First-principles data

compound & symmetry & system & functional & remark & result & measured \\
\hline
In$_3$Ga$_3$PSb$_5$ & Pmm2 & -3.6% biaxial strain in the (001) plane, other dimensions held & PET-MAD-S 1.6 (machine-learned potential) & - & strain energy per atom 32.35 meV/atom; avg. in-plane stress (+ = tension) -6.428 GPa & - \\
In$_2$CoNiSn$_2$ & R3m & - & vdW-DF-cx & - & electronic density of states near the Fermi level (within about 0.2 eV) 0.603 states/eV per atom & - \\
Hf$_2$Ir$_2$Co$_2$ZnIn & P-4m2 & - & PBEsol+SOC & - & net magnetic moment μ 0.1 μB/atom & - \\
Fe$_9$CoPt$_2$ & C2/m & - & DFT-PBEsol & - & net magnetic moment μ 2.2 μB/atom & - \\
Cu$_2$Ga$_4$S$_6$IBr & P1 & at 3 GPa & CHGNet 0.3.0 (machine-learned potential) & - & V/N 21 Å^3/atom & - \\
RbIn$_2$TlSe$_4$ & P-6m2 & - & rMS-RPBEl & - & harmonic mean of the directional hole effective masses 0.802 m₀ & - \\
PuSb & Fm-3m & - & DFT (LDA) & - & V/N 28 Å^3/atom & volume 30.15 Å³/atom (diffraction) \\
RaSrCaFeSe$_6$ & F-43m & - & DFT (r2SCAN) & - & net magnetic moment μ 0.4 μB/atom & - \\
Kr & Fm-3m & - & HSE03 & - & electron effective mass m* 0.53 m₀ & Kr (solid, Fm-3m): electron mass 0.5 m_e (from Wannier series of methyl iodide impurity, impurity absorption spectra) \\
La$_5$P$_4$S & Immm & - & DFT (r2SCAN) & without LO-TO splitting & top zone-centre optical mode 265 cm⁻¹ & - \\
Ir$_2$CoAl$_3$ & P4/mmm & - & hybrid DFT (HSE06) & - & electronic density of states near the Fermi level (within about 0.2 eV) 0.170 states/eV per atom; spin polarization near the Fermi level 31.35 %; max. atomic spin moment m$_s$ 1.128 μB & - \\
Ba$_3$Cu$_4$Sb$_4$ & C2/m & at 2 GPa & DFT-PBEsol & - & V/N 25 Å^3/atom & - \\
Ba$_2$ScMoO$_6$ & Fm-3m & - & DFT-PBEsol & - & ΔE$_f$ -3.0 eV per atom & - \\
Sc$_7$Ge$_2$Te$_2$ & Imm2 & -0.75% uniaxial strain along [001] & DFT (r2SCAN) & - & electronic density of states near the Fermi level (within about 0.4 eV) 0.891 states/eV per atom; strain energy per atom 0.488 meV/atom; tension-positive uniaxial stress -0.688 GPa & - \\
TlCuBrI & P3m1 & - & DFT (r2SCAN) & doubtful & harmonic mean of the directional hole effective masses 0.719 m₀ & - \\
AuCrTe$_2$ & Cm & on the lattice of AgCrTe2 & DFT-PBEsol & - & theoretical band gap E$_g$ 0.0 eV & - \\
Ni$_2$AuCuSn$_4$ & P-31m & - & DFT (LDA) & - & electronic density of states near the Fermi level (within about 0.4 eV) 0.437 states/eV per atom & - \\
Cu6Fe2SnS8 & P-4m2 & -1.5% biaxial strain in the (001) plane & DFT (r2SCAN) & not the ground state & electronic density of states near the Fermi level (within about 0.4 eV) 0.420 states/eV per atom; spin polarization near the Fermi level 20.46 %; max. atomic spin moment m$_s$ 3.270 μB; strain energy per atom 2.850 meV/atom; avg. in-plane stress (+ = tension) -1.571 GPa & - \\
BaAg$_2$HfTeS$_2$Se & P1 & - & DFT (LDA) & doubtful & harmonic mean of the directional hole effective masses 0.662 m₀ & - \\
Ti$_4$Ga$_2$Sn$_5$Ge & Cm & - & DFT-PBEsol & - & electronic density of states near the Fermi level (within about 0.4 eV) 0.432 states/eV per atom & - \\
Sc$_4$Te$_3$Se & Pm-3m & Imma order with 50% unlike pairs & DFT (r2SCAN) & - & electronic density of states near the Fermi level (within about 0.4 eV) 0.821 states/eV per atom & - \\
BGa$_2$Sb$_3$As$_6$ & P3m1 & - & DFT (LDA) & doubtful: it includes the strain energy of another functional's geometry & ΔE$_f$ 0.2 eV per atom & - \\
FeCo$_{15}$Ni$_4$ & P4/mmm & - & MS-B86bl & doubtful: it includes the strain energy of another functional's geometry & ΔE$_f$ 0.0 eV per atom & - \\
Ge$_2$PbC$_2$ & C2/m & - & DFT-PBEsol & - & theoretical band gap E$_g$ 0.0 eV & - \\
Bi2Si3O9 & P63/m & +2.4% uniaxial strain along [1-100] & DFT (r2SCAN) & - & harmonic mean of the directional hole effective masses 2.114 m₀; strain energy per atom 2.708 meV/atom; tension-positive uniaxial stress 2.843 GPa & - \\
MnReB$_8$ & P2/m & - & HSEsol & - & V/N 8 Å^3/atom & - \\
C$_{14}$H$_8$S$_2$ & P2$_1$/c & - & SCC-DFTB+LJ (tight binding) & - & electron effective mass m* 6.41 m₀ & - \\
Cu3FeSe2S2 & Cmm2 & - & DFT-PBEsol & - & V/N 19 Å^3/atom & - \\
LaFeSe$_3$ & Pnma & - & DFT (r2SCAN) & - & net magnetic moment μ 0.6 μB/atom & - \\
TiNb$_2$Ge$_2$ & P4/mbm & - & PET-OMat-S (machine-learned potential) & - & ΔE$_f$ -0.5 eV per atom & - \\
NbMoTi2O8 & C222 & - & DFT (r2SCAN) & - & ρ$_{calc}$ 4.634 g/cm^3; average distance from each atom to its closest neighbor 1.968 Å; unit cell dimension a 5.493 Å; lattice constant b 9.792 Å; c-axis length 5.497 Å; ⟨d$_{NN}$⟩ (Mo site, 6-fold coordination) 2.063 Å & - \\
PtCuGaCd & F-43m & - & DFT (r2SCAN) & - & ρ$_{calc}$ 11.90 g/cm^3; average distance from each atom to its closest neighbor 2.713 Å; unit cell dimension a 6.266 Å; ⟨d$_{NN}$⟩ (Cd site, 8-fold coordination) 2.713 Å & - \\